Computed values

PET-MAD-S 1.6 (machine-learned potential) gives Y2Au2In (space group Cmmm, #65) a lowest optical phonon at the zone centre (negative if imaginary) of 66.35 cm⁻¹.
r²SCAN gives alpha-GeTe (remark: without LO-TO splitting) a top optical phonon of 158 cm-1. In experiments on GeTe (R3m), the highest zone-centre phonon is 140 cm⁻¹ (rhombohedral, A1 mode, Raman).
GGA-PBEsol predicts that Mg2GeO4 (space group Fd-3m, #227) ((001) in-plane biaxial strain of -2%) has an energy relative to the unstrained cell of 7.844 meV/atom and a mean in-plane stress, positive in tension of -6.415 GPa.
LDA gives ScTiP2 (space group R-3m, #166) (under 5 GPa) a density of states within about 0.2 eV of the Fermi level of 0.506 states/eV per atom and a mean Fermi velocity of 4.387 10⁵ m/s.
GGA-PBEsol predicts that CsLuSeTe (space group R3m, #160) has an energy of formation of -1.47 eV/atom.
GGA-PBEsol gives ordered Ga0.25Al0.75P0.5Sb0.5 (space group P-4m2, #115) a transverse speed of sound in a polycrystal of 3.048 km/s and an elastic Debye temperature of 348.7 K.
PET-OMAD-S (machine-learned potential) gives Sc6In2CN (space group Fm-3m, #225) a shear modulus (Hill average) of 82.83 GPa, a Young's modulus (Hill average) of 196.2 GPa, a highest zone-centre vibration of the computed cell of 524.2 cm⁻¹, an energy of mixing from Sc3InN and Sc3InC in the Pm-3m structure of -12.13 meV/atom, a Poisson's ratio (Hill average) of 0.184 and a longitudinal speed of sound in a polycrystal of 6.593 km/s.
GGA-PBEsol predicts that KLiO (space group Cmce, #64) has an energy of formation of -1.45 eV/atom.
GGA-PBEsol gives Sc4HfTiIn6 (space group I4/mmm) (+2.25% biaxial strain in the (001) plane, other dimensions held) (remark: doubtful: two programs disagree under PBEsol) a density of states within about 0.4 eV of the Fermi level of 0.807 states/eV per atom.
HSE gives WAl (space group P4/mmm, #123) (using the TiAl cell parameters) a density of states within about 0.2 eV of the Fermi level of 0.595 states/eV per atom and a mean Fermi velocity of 7.157 10⁵ m/s.
optB88-vdW gives ScAgGa (space group P-6m2, #187) a volume of 18.5 Å³/atom.
PET-MAD-S 1.6 (machine-learned potential) gives Ca2AuCu (space group Amm2) an energy of formation of -0.49 eV/atom.
vdW-DF2 predicts that NiSi2 (space group Fm-3m, #225) (+3% strain applied along the [110] axis) has a volume of 14.9 Å³/atom. Measurements on unstrained NiSi2 (Fm-3m) find a volume of 13.17 Å³/atom (diffraction).
r2SCAN+D3(BJ)-ATM gives MgTlAlSeTe3 (space group P1, #1) a hole mass (harmonic mean over directions) of 0.279 m_e.
HSE predicts that ordered Mg0.5Hg0.5S (space group Pmn21, #31) (using the MgHgSe2 cell parameters) has a calculated smallest direct gap of 2.389 eV.
MACE-MPA-0 (machine-learned potential) predicts that PtAu3 (space group P4/mmm, #123) has a lowest optical phonon at the zone centre (negative if imaginary) of 53.51 cm⁻¹.
r²SCAN predicts that alpha′-Ga2S3 (space group Cc, #9) (-1% strain applied along the [010] axis) (remark: without LO-TO splitting) has a top optical phonon of 406 cm-1. As measured, unstrained Ga2S3 (Cc) has a highest zone-centre phonon of 411 cm⁻¹ (powder, infrared spectroscopy).
GGA-PBEsol gives MgHfAg4 (space group Cmmm) (at 1.5 GPa) (remark: without LO-TO splitting) a top optical phonon of 242 cm-1.
r2SCAN-L predicts that Y2SH4 (space group R-3m, #166) has an energy of formation of -1.17 eV/atom.
GGA-PBEsol gives ordered KCaP0.5As0.5 (space group P4mm, #99) (remark: without LO-TO splitting) a top optical phonon of 244 cm-1.
GGA-PBEsol gives Zr2TiMoN4 (space group I4/mmm, #139) a volume of 10.7 Å³/atom.
r²SCAN predicts that Ti3Pt3Ge2C (space group I-4m2) has a lattice constant a of 4.189 Å, a lattice constant c of 16.88 Å, a density of 9.936 g/cm³ and a mean distance to the nearest neighbour of 2.487 Å.
mTASK gives HgInAlTe4 (space group I-4, #82) a calculated band gap of 1.64 eV.
HSE06+D3(BJ) gives ordered TaWS3.5Se0.5 (space group P3m1, #156) a volume of 17.8 Å³/atom.
r2SCAN+rVV10 predicts that GeSc2STe3 (space group R3m, #160) ((0001) in-plane biaxial strain of -1%) (remark: without LO-TO splitting) has a top optical phonon of 295 cm-1.
GGA-PBEsol gives Ti4AgInN2 (space group P-6m2, #187) a bulk modulus of 152 GPa.
rVV10 gives Pd3TeS3Se2 (space group P3m1, #156) (using the Pt3TeS3Se2 cell parameters) (remark: without LO-TO splitting) a top optical phonon of 258 cm-1.
GGA-PBEsol gives Na3SeF (space group Pm-3m, #221) an energy of formation of -1.69 eV/atom.
PBEsol+D3 gives BBr3 (space group P63/m, #176) a volume of 28.1 Å³/atom. Experiment gives it a volume of 30.65 Å³/atom (diffraction).
r²SCAN predicts that rhombohedral perovskite KNbO3 (+1.5% [1-100] uniaxial strain, lateral dimensions fixed) has a calculated smallest direct gap of 3.737 eV.
r2SCAN-L gives ReAlGe (space group P4/nmm, #129) (remark: doubtful) a hole mass (harmonic mean over directions) of 0.255 m_e.
GW (G0W0 from PBE) predicts that CsAuSe (space group Cmcm, #63) has a calculated smallest direct gap of 3.140 eV.